DFT results

- LaAl2Ge2 (P-3m1, trigonal): PBEsol lattice constant a 4.282 Å, lattice constant c 6.931 Å, density 5.102 g/cm³, mean distance to the nearest neighbour 2.662 Å, shortest distance from La to its first shell of neighbours 3.095 Å, longest distance from La to its first shell of neighbours 3.095 Å; vs lab value: a = 4.297, c = 7.013 Å (diffraction)
- GaAl2SbAs2 (I-4m2): HSE06@PBE calculated smallest direct gap 1.635 eV
- alpha-elemental magnesium: PBEsol elastic constant C33 71.04 GPa, elastic constant C44 19.35 GPa, Poisson's ratio (Hill average) 0.273, longitudinal speed of sound in a polycrystal 6.021 km/s, transverse speed of sound in a polycrystal 3.365 km/s, elastic Debye temperature 395.6 K; vs lab value: C33 = 61.35 GPa (hcp, single crystal, 298 K, adiabatic), C44 = 16.4 GPa (hcp, single crystal, 300 K), Poisson's ratio = 0.291, longitudinal speed of sound = 5585 m/s (polycrystal, 298 K, as-extruded, textured, ultrasonic pulse), transverse speed of sound = 3163 m/s (293 K), Debye temperature = 318 K (hexagonal)
- wurtzite gallium mononitride: WC calculated smallest direct gap 1.867 eV; vs lab value: band gap = 3.44 eV (wurtzite, 300 K)